HSEsol gives trigonal In2PAs (P3m1, #156) ((0001) in-plane biaxial strain of +1.2%) a theoretical band gap of 0.67 eV.
HISS predicts that kesterite CZTSe (under +3% shear between [110] and [001]) has a theoretical band gap of 1.37 eV. When unstrained Cu2ZnSnSe4 (I-4) is measured, the band gap is 1.0 eV (direct).
LDA gives Ti3WAu2 (P4/mmm) a theoretical band gap of 0.00 eV.
DD-RSH-CAM gives NaBO2 (Cmc21) (+1.5% uniaxial strain along [010]) a theoretical band gap of 9.45 eV.
HISS+SOC gives monoclinic Pb4Se2STe (Cm, #8) (-1% [001] uniaxial strain) (remark: doubtful: the k-points may have missed a band edge, or a crossing of bands) a theoretical band gap of 0.78 eV.
mBEEF predicts that trigonal HfZr3Se6Te2 (P3m1, #156) ((0001) in-plane biaxial strain of -1.5%) has a theoretical band gap of 0.00 eV.
HISS+SOC gives trigonal TiZr3SSe7 (P3m1, #156) ((0001) in-plane biaxial strain of -0.5%) a theoretical band gap of 0.76 eV.
HSE06+D3(BJ) gives uzonite (tetraarsenic pentasulfide) (under an applied pressure of 1 GPa) a theoretical band gap of 2.20 eV.
HSE03 predicts that alpha-zirconium monosilicide (Pnma, #62) has a theoretical band gap of 0.00 eV. In experiments on it, the band gap is 0 eV (B27, metallic, no gap).
HSE06 predicts that CsRbPb2STe2 (Cm) (+1.8% shear strain between [001] and [010]) has a theoretical band gap of 1.36 eV.
sX-LDA predicts that triclinic LiZnInSe3 (lithium zinc indium selenide) (P1, #1) has a theoretical band gap of 2.10 eV.
r²SCAN+SOC predicts that orthorhombic Mg4ZnS4Te (Imm2, #44) has a theoretical band gap of 1.89 eV.
PBEsol+U predicts that tetragonal Ag2CoSnS4 (silver cobalt tin sulfide) (I-42m, #121) ((100) in-plane biaxial strain of +1.6%) has a theoretical band gap of 0.50 eV.
r²SCAN+D4 predicts that hexagonal LaCO3F (P-62m, #189) (under +2.4% shear between [0001] and [11-20]) has a theoretical band gap of 4.88 eV.
PBEsol gives tetragonal MgZnO2 (magnesium zinc oxide) (P4/mmm, #123) (under an applied pressure of 15 GPa) a theoretical band gap of 1.97 eV. In experiments on Mg0.5Zn0.5O (alloy), the band gap is 4.5 eV (film).
HSE06 predicts that trigonal InAl2As2Sb (P3m1, #156) has a theoretical band gap of 0.97 eV.
rSCAN gives tetragonal MgBeGe2P4 (I-4, #82) (in the unit cell of MgBeSn2P4) a theoretical band gap of 1.16 eV.
rev-vdW-DF2 predicts that Cu4Zr2Se3S3 (Cm) (-4.5% biaxial strain in the (001) plane, other dimensions held) has a theoretical band gap of 0.20 eV.
HSE06 gives MoCoAl2 (P4/mmm) (remark: not the ground state; doubtful) a theoretical band gap of 0.00 eV.
DD-PBE0 gives tetragonal Zn2STe (P-4m2, #115) a theoretical band gap of 1.78 eV. Experiment gives ZnS0.5Te0.5 (alloy) a band gap of 2.36 eV.
HSE06 gives MgRhCu2 (I4/mmm) a theoretical band gap of 0.00 eV.
OFR2 gives HfTaCN (Pmma) a theoretical band gap of 0.00 eV.
DD-r²SCANH predicts that orthorhombic gallium tantalate (Cmmm, #65) (+1% [100] uniaxial strain) has a theoretical band gap of 4.11 eV. Experiment gives unstrained GaTaO4 (P2/c) a band gap of 4.61 eV (powder, diffuse reflectance).
HSE06 gives cubic Li3SbSe4 (P-43m, #215) a theoretical band gap of 2.92 eV.